{"compound": "orthorhombic Ag2SO4", "space_group": "Fddd", "system": "(001) surface, 12.3 Å film", "method": "LDA", "ionization energy [eV]": 6.48}
{"compound": "Ga6SeS5", "system": "two-dimensional structure", "method": "HSE06@PBE", "remark": "doubtful", "ionization energy [eV]": 6.39}
{"compound": "3R-tungsten disulfide", "space_group": "R3m, no. 160", "system": "two-dimensional structure, thickness of 5 layers", "observed": "WS2 (R3m): ionisation energy = 5.74 eV (film, 1 layer)", "method": "rVV10", "remark": "doubtful", "ionization energy [eV]": 4.93}
{"compound": "tetragonal AlGa4PAs4", "space_group": "I-4m2, no. 119", "system": "(100) surface, 8.0 Å thick film", "method": "LDA", "ionization energy [eV]": 5.27}
{"compound": "cubic carbon", "space_group": "Fd-3m, no. 227", "system": "(111) surface, 10.3 Å thick hydrogen-passivated film", "method": "PBE0@PBE", "ionization energy [eV]": 4.48}
{"compound": "chalcopyrite copper indium diselenide", "system": "(110) surface, 8.3 Å thick film", "observed": "CuInSe2 (I-42d): ionisation energy = 5.65 eV (single crystal, (011) face, photoelectron spectroscopy)", "method": "PBEsol", "ionization energy [eV]": 5.06}
{"compound": "half-Heusler BiCoZr", "system": "(110) surface, 11.0 Å thick film", "method": "PBE", "ionization energy [eV]": 3.98}
{"compound": "orthorhombic GeSi5", "space_group": "Imm2, no. 44", "system": "(010) surface, 17.4 Å thick hydrogen-passivated film", "method": "r2SCAN", "ionization energy [eV]": 4.67}